First-principles data

DFT (r2SCAN) run on rhombohedral Ba3Ca2Ti2O9 (space group R-3m) finished: volume = 15 Å^3/atom
DFT (r2SCAN) run on ReNi2Os (space group Pmmn) finished: volume = 12 Å^3/atom
DFT-PBE run on cubic double perovskite Ba2LuBiO6 finished: volume = 16 Å^3/atom
hybrid DFT (HSE06) run on cubic LaCuO3 (space group Pm-3m) finished: volume = 11 Å^3/atom; vs experiment: LaCuO3 (P4/mmm): volume 11.59 Å³/atom (diffraction)
DFT-PBE run on tetragonal SrLaAsTe (space group P4/mmm) finished: volume = 33 Å^3/atom
r2SCAN+rVV10 run on B7Se2 (space group C2/m) finished: volume = 11 Å^3/atom
DFT (r2SCAN) run on tetragonal KNiSn (space group P4/nmm) finished: volume = 27 Å^3/atom
DFT-PBEsol run on monoclinic TcMnSi2 (space group P21) finished: volume = 12 Å^3/atom
r2SCAN+rVV10 run on monoclinic HfSeS (space group P21/m) finished: volume = 24 Å^3/atom
DFT-PBE run on cubic Sc2IrPt (space group Fm-3m) finished: volume = 17 Å^3/atom
DFT (r2SCAN) run on CsRbO (space group R3m) finished: volume = 32 Å^3/atom
r2SCAN+rVV10 run on monoclinic SbAsS3 (space group P21/c) finished: volume = 25 Å^3/atom
DFT-PBE run on Hf2VMo3 (space group R-3m) finished: volume = 18 Å^3/atom
DFT (r2SCAN) run on rhombohedral Rb3In2CrO6 (space group R-3m) finished: volume = 15 Å^3/atom
r2SCAN+rVV10 run on trigonal SrZn2N2 (space group P-3m1) finished: volume = 13 Å^3/atom
r2SCAN+U+rVV10 run on monoclinic CsTi2ICl4 (space group C2/m) finished: volume = 30 Å^3/atom
DFT (r2SCAN) run on monoclinic CdAl2SnN4 (space group Pc) finished: volume = 13 Å^3/atom
hybrid DFT (HSE06) run on KMn4O8 (space group C2/m) finished: volume = 14 Å^3/atom
r2SCAN+rVV10 run on cubic trisodium bismuthide finished: volume = 27 Å^3/atom
hybrid DFT (HSE06) run on orthorhombic LaHfO2N (lanthanum hafnium oxynitride) (space group I212121) finished: volume = 14 Å^3/atom
DFT-PBE run on UBe2Ge2 (space group I4/mmm) finished: volume = 15 Å^3/atom
DFT (r2SCAN) run on tetragonal Na2HoSi2 (space group I4/mmm) finished: volume = 22 Å^3/atom
DFT-PBE run on vacancy-ordered double perovskite Cs2PdCl6 (space group Fm-3m) finished: volume = 33 Å^3/atom
r2SCAN+rVV10 run on orthorhombic NdPbSb3 (space group Aem2) finished: volume = 30 Å^3/atom
DFT (r2SCAN) run on hexagonal ScTaN2 (space group P63/mmc) finished: volume = 11 Å^3/atom
DFT (r2SCAN) run on monoclinic NaSr2OsO6 (space group P21/c) finished: volume = 13 Å^3/atom
DFT (r2SCAN) run on cubic Ra2BaUO6 (space group Fm-3m) finished: volume = 20 Å^3/atom
DFT (r2SCAN) run on hexagonal Ni3Al (trinickel aluminide) (space group P63/mmc) finished: volume = 11 Å^3/atom
DFT (r2SCAN) run on tetragonal GaSbO4 (gallium antimonate) (space group I41md) finished: volume = 11 Å^3/atom
HSE06+D3 run on Ag2CdSeI2 (space group Cmc21) finished: volume = 32 Å^3/atom
r2SCAN+U run on Fe2O3 (space group C2/m) finished: volume = 11 Å^3/atom; vs experiment: Fe2O3 (R-3c): volume 10.06 Å³/atom (diffraction)
DFT (r2SCAN) run on CsNbO3 (space group Pbcm) finished: volume = 21 Å^3/atom; vs experiment: CsNbO3 (P21/c): volume 18.67 Å³/atom (diffraction)